{"compound": "B2 PdIn", "system": "uniaxial strain ε = +0.75% along [111]", "method": "HSE06", "computed band gap [eV]": 0.00, "measured": "unstrained PdIn (B2, Pm-3m): band gap = 0 eV (a metal, no gap)"}
{"compound": "Ga2GeS", "space_group": "I-42d, tetragonal", "method": "r2SCAN+D3(BJ)", "energy of formation [eV per atom]": -0.41}
{"compound": "TiNbVW", "space_group": "F-43m, cubic", "system": "-0.75% isotropic strain within the (001) plane", "method": "PET-OMAD-S (machine-learned potential)", "energy relative to the unstrained cell [meV/atom]": 0.942, "mean in-plane stress, positive in tension [GPa]": -1.310}
{"compound": "Rb2Mg2PBi", "space_group": "P4mm, tetragonal", "method": "PET-MAD-S 1.6 (machine-learned potential)", "bulk modulus [GPa]": 23}
{"compound": "Cd2Zn4Se4STe", "space_group": "P1, triclinic", "method": "PBEsol", "volume [Å³ per atom]": 24.5}
{"compound": "PtFe2Pd", "space_group": "P4/mmm, tetragonal", "method": "EAM (force field)", "highest zone-centre vibration of the computed cell [cm⁻¹]": 250.2}
{"compound": "PtAs", "space_group": "P-3m1", "method": "PBEsol", "energy of formation [eV per atom]": -0.33}
{"compound": "GaAlBP3", "space_group": "Imm2", "method": "PBEsol", "volume [Å³ per atom]": 17.1}
{"compound": "zinc silicate (Zn2SiO4)", "space_group": "Pbam, orthorhombic", "method": "PET-MAD-S 1.6+D3(BJ) (machine-learned potential)", "shear modulus (Hill average) [GPa]": 78.67, "Young's modulus (Hill average) [GPa]": 207.3, "Poisson's ratio (Hill average)": 0.317, "longitudinal speed of sound in a polycrystal [km/s]": 7.069, "transverse speed of sound in a polycrystal [km/s]": 3.657, "elastic Debye temperature [K]": 586.2, "measured": "Zn2SiO4 (willemite, R-3): Debye temperature = 815 K (298 K, calorimetric, effective value from heat capacity at room temperature)"}
{"compound": "In2GaAlSb3P", "space_group": "Cm", "method": "vdW-DF", "volume [Å³ per atom]": 32.6}
{"compound": "Cs3AuCl2", "space_group": "I4/mmm, tetragonal", "method": "rev-vdW-DF2", "mean electron mass [electron masses]": 0.45}
{"compound": "molybdenum mononitride (MoN)", "space_group": "P63/mmc, hexagonal", "system": "uniaxial strain ε = +1% along [0001]", "method": "PBEsol", "density of states within about 0.2 eV of the Fermi level [states/eV per atom]": 0.377, "energy relative to the unstrained cell [meV/atom]": 2.093, "uniaxial stress, positive in tension [GPa]": 6.886}
{"compound": "ZrGeO4", "space_group": "I-4m2", "method": "PBEsol", "bulk modulus [GPa]": 180, "measured": "ZrGeO4 (I41/a): bulk modulus = 238 GPa (high-pressure angle-dispersive powder X-ray diffraction)"}
{"compound": "zincblende indium nitride", "system": "uniaxial strain ε = +2.4% along [111]", "method": "MS0", "volume [Å³ per atom]": 15.9, "measured": "unstrained InN (P63mc): volume = 15.39 Å³/atom (diffraction)"}
{"compound": "RuBiSe", "space_group": "P21/c, monoclinic", "method": "PET-OMat-S (machine-learned potential)", "shear modulus (Hill average) [GPa]": 62.26, "Young's modulus (Hill average) [GPa]": 156.7, "Poisson's ratio (Hill average)": 0.259, "longitudinal speed of sound in a polycrystal [km/s]": 4.383, "transverse speed of sound in a polycrystal [km/s]": 2.501, "elastic Debye temperature [K]": 297.0}
{"compound": "Cd5ZnSeS3Te2", "space_group": "Cm, monoclinic", "system": "-2% isotropic strain within the (010) plane", "method": "HSE06", "lowest optical phonon at the zone centre (negative if imaginary) [cm⁻¹]": 34.44}